## cadmium(II) bromide, two-dimensional (2D) nanosheet, uniaxial ΔL/L_0 = -1% along the in-plane direction orthogonal to a shortest lattice vector
DFT (LDA) results
wavenumber of the lowest-lying optical phonon at the Brillouin zone centre (negative if imaginary): 79.95 cm-1

## YSc2AlC [P4/mmm]
r²SCAN-L results
mean density of states in a window of roughly ±0.2 eV centred on E_F: 0.213 states/eV per atom

## Ti4AlC2Se [P-6m2]
DFT-PBEsol results
volume: 13.4 Å^3/atom

## Sr2GeO2S2 [C2/m]
DFT (LDA) results
remark: doubtful
electron effective mass m*: 0.31 mₑ

## Ag2MnTeO6 [R3]
LAK results
remark: doubtful: it includes the strain energy of another functional's geometry
formation energy per atom: -1.25 eV per atom

## Co5Pd [P4/mmm], (110) plane strained biaxially by +3%
EAM (force field) results
strain energy per atom: 9.133 meV per atom
average in-plane stress (σ_xx + σ_yy)/2 (tensile > 0): 3.694 GPa

## Zr3TiSe8 [P-43m]
DFT-PBEsol results
wavenumber of the lowest-lying optical phonon at the Brillouin zone centre (negative if imaginary): -41.17 cm-1

## HfO2 [P42/nmc], -1.6% uniaxial strain along [110]
DFT (r2SCAN) results
strain energy per atom: 4.384 meV per atom
uniaxial tensile stress (negative in compression): -7.731 GPa

## TiNiCo2 [P4/mmm], pressurized to 2.5 GPa
PBEsol+SOC results
mean density of states in a window of roughly ±0.2 eV centred on E_F: 0.980 states/eV per atom
highest spin magnetic moment among all atomic sites: 0.845 μ_B
magnitude of the largest atomic orbital magnetic moment: 0.046 μ_B

## PdCN2 [Cmcm], in the unit cell of NiCN2
HSEsol results
remark: doubtful: a missing or small moment may come from starting with too little spin, or none
computed VBM–CBM gap: 0.00 eV

## Al7PBi2Sb4 [R3m]
AK13 results
hole eff. mass (directional harmonic avg.): 0.245 mₑ

## GaAl3NAs3 [P3m1]
M06 results
computed VBM–CBM gap: 0.86 eV

## C2N2O6S2 [C2/c], pressurized to 6 GPa
HSE06+D3(BJ) results
electron effective mass m*: 2.79 mₑ

## Na4BaAs2 [R-3m]
SevenNet-l3i5 (machine-learned potential) results
formation energy per atom: -0.61 eV per atom

## Al4Se3S2 [C2/m], in the unit cell of In4Se3S2
TM results
mean density of states in a window of roughly ±0.2 eV centred on E_F: 0.286 states/eV per atom

## Cr3Te2Se2 [C2/m], opposite spins on successive (010) layers
DFT (r2SCAN) results
ρ: 6.033 g/cm3
average nearest-neighbour interatomic distance: 2.606 angstrom

## MnAgCu2 [R-3m], pressurized to 15 GPa
DFT-PBEsol results
magnetic moment per atom: 0.00 Bohr magnetons per atom

## Sc2Ta2BC2 [P1]
HSE03 results
volume: 14.0 Å^3/atom

## Mo4GaGeC2 [P-6m2]
DFT-PBEsol results
mean density of states in a window of roughly ±0.2 eV centred on E_F: 0.518 states/eV per atom

## SnGe2SiSe8 [P-4], (100) plane strained biaxially by -0.5%
hybrid DFT (HSE06) results
computed VBM–CBM gap: 2.72 eV

## Hf3VC3N [Cm], on the lattice of Ti3VC3N
optB86b-vdW results
mean density of states in a window of roughly ±0.2 eV centred on E_F: 0.216 states/eV per atom

## ordered Mg0.4Zn0.6S [Imm2]
MVS results
electron effective mass m*: 0.25 mₑ

## calcium acetylide [I4/mmm]
DFT-PBEsol results
volume: 15.5 Å^3/atom
measured: CaC2 (P-1): volume = 16.32 Å³/atom (diffraction)

## HfSn4S4Se6 [P3m1], (0001) plane strained biaxially by +1%
DFT (LDA) results
volume: 23.4 Å^3/atom